First-principles data

We ran GGA-PBE on Rb2MnSe2 [Ibam, No. 72] (+1.8% shear deformation between [010] and [100]) and found that its largest spin moment on one atom is 4.136 μB, its energy relative to the unstrained cell is 0.261 meV/atom and its shear stress is 0.128 GPa.
Measurements on BiFeO3 (rhombohedrally distorted perovskite, R3c) at ambient pressure find an ordered moment of 4.11 μB (single crystal, for Fe). When rhombohedral BiFeO3 [R3c] (at 6 GPa) is calculated with r²SCAN, the largest spin moment on one atom is 3.950 μB.